DFT results

When CdCl2 (R-3m) is measured, the band gap is 6.4 eV (single crystal, near-normal-incidence reflectance).
Task: estimate the BLYP result for CdCl2 (cadmium(II) chloride) [R-3m, no. 166] (remark: it relaxed far from the starting structure).
Answer: calculated energy band gap 3.60 eV